[PBEsol] NiPdZn2As2 (P-4m2), -0.75% uniaxial strain along [100] (remark: without LO-TO splitting): ω_max(Γ) = 240 1/cm
[PBEsol] Ag₂Cl₆Ti (R-3) (remark: without LO-TO splitting): ω_max(Γ) = 317 1/cm
[SG4] AuCaPtSr (F-43m) (remark: without LO-TO splitting): ω_max(Γ) = 183 1/cm
[PET-OMat-S (machine-learned potential)] AgScSe₂ (P2/m) (remark: without LO-TO splitting): ω_max(Γ) = 256 1/cm
[HSE06] AlLaSSe (Pm) (remark: without LO-TO splitting): ω_max(Γ) = 331 1/cm
[PET-OMAD-S (machine-learned potential)] CORu₂ (R3m) (remark: without LO-TO splitting): ω_max(Γ) = 549 1/cm
[HSEsol] CGeSn₂ (P6₃mc) (remark: without LO-TO splitting): ω_max(Γ) = 566 1/cm
[LDA] AsBiSe (C2/m), at p = 0.5 GPa (remark: without LO-TO splitting): ω_max(Γ) = 208 1/cm
[PET-OMat-S (machine-learned potential)] CaSnTe₂ (P4/mmm) (remark: without LO-TO splitting): ω_max(Γ) = 153 1/cm
[HSE06] Ag₂CuMo₂ (I4mm) (remark: without LO-TO splitting): ω_max(Γ) = 220 1/cm
[r2SCAN] CdCu₂Se₃SnTe (Cm), under biaxial strain of -1% in the (010) plane (remark: without LO-TO splitting): ω_max(Γ) = 224 1/cm
[PBEsol] O₅SnW (Amm2) (remark: without LO-TO splitting): ω_max(Γ) = 894 1/cm
[PET-MAD-S 1.6 (machine-learned potential)] MgCd2WN4 (I-42m) (remark: without LO-TO splitting): ω_max(Γ) = 846 1/cm
[PET-OMat-S+D3(BJ) (machine-learned potential)] Hg₄S₂SeTe (P3m1) (remark: without LO-TO splitting): ω_max(Γ) = 269 1/cm
[r2SCAN] GeO₈Si₂Sn (P2/m) (remark: without LO-TO splitting): ω_max(Γ) = 923 1/cm
[GFN1-xTB (tight binding)] zinc-blende Si₀.₅Ge₀.₅ (F-43m) (remark: without LO-TO splitting): ω_max(Γ) = 332 1/cm; vs measured: Si0.5Ge0.5 (diamond-type random alloy, Fd-3m): highest zone-centre phonon 490 cm⁻¹ (film, 300 K, Raman scattering)
[HSE06+D3(BJ)] 1T-NbTe2 (P-3m1), at 0.5 GPa (remark: without LO-TO splitting): ω_max(Γ) = 284 1/cm; vs measured: NbTe2 (monoclinic distorted 1T, C2/m) at ambient pressure: highest zone-centre phonon 254.1 cm⁻¹ (Raman spectroscopy)
[r2SCAN+D3(BJ)] arsenic triselenide (As₂Se₃) (P-3m1), at p = 2 GPa (remark: without LO-TO splitting): ω_max(Γ) = 268 1/cm
[MACE-MPA-0+D3(BJ) (machine-learned potential)] SnWMoS6 (Cm), +1% uniaxial strain along [010] (remark: without LO-TO splitting): ω_max(Γ) = 406 1/cm
[PBEsol] AgAu₂In₂Ni (C2), under biaxial strain of +2% in the (010) plane (remark: without LO-TO splitting): ω_max(Γ) = 219 1/cm
[MACE-MPA-0 (machine-learned potential)] SrNb2Si2C (P4/mmm) (remark: without LO-TO splitting): ω_max(Γ) = 341 1/cm
[rVV10] Hf₂Se₆Sn (R-3) (remark: without LO-TO splitting): ω_max(Γ) = 210 1/cm
[r2SCAN+rVV10] ordered Zr₀.₅Ti₀.₅Se₂ (C2/m) (remark: without LO-TO splitting): ω_max(Γ) = 281 1/cm
[r2SCAN] GaH₅K₂ (P4/mmm), lattice fixed to that of K₂AlH₅ (remark: without LO-TO splitting): ω_max(Γ) = 1461 1/cm
[SevenNet-0 (machine-learned potential)] BrF₂K₃ (Immm), [100] axis strained uniaxially by +3% (remark: without LO-TO splitting): ω_max(Γ) = 211 1/cm
[PBEsol] Cr₂MnTa (F-43m), under biaxial strain of -1.2% in the (111) plane (remark: without LO-TO splitting): ω_max(Γ) = 288 1/cm
[HSE06] Heusler Co₂FeIn (Fm-3m) (remark: without LO-TO splitting): ω_max(Γ) = 227 1/cm
[r2SCAN] tin disulfide (SnS₂) (Fd-3m) (remark: without LO-TO splitting): ω_max(Γ) = 322 1/cm; vs measured: SnS2 (P-3m1): highest zone-centre phonon 339 cm⁻¹ (single crystal, room-temperature far-infrared reflectivity)
[PET-OMat-S (machine-learned potential)] Ag₄YZr (Cmmm) (remark: without LO-TO splitting): ω_max(Γ) = 173 1/cm
[PBEsol] As₃Ga₃InP (R3m), [1-100] axis strained uniaxially by +2% (remark: without LO-TO splitting): ω_max(Γ) = 324 1/cm
[HSE06] Ba₃Bi₂Ca₂O₂ (P-4m2) (remark: without LO-TO splitting): ω_max(Γ) = 372 1/cm
[HSE06] NiAs-type aluminum arsenide, under biaxial strain of -2.4% in the (0001) plane (remark: without LO-TO splitting): ω_max(Γ) = 382 1/cm; vs measured: unstrained AlAs (zinc blende, F-43m): highest zone-centre phonon 363 cm⁻¹ (Raman)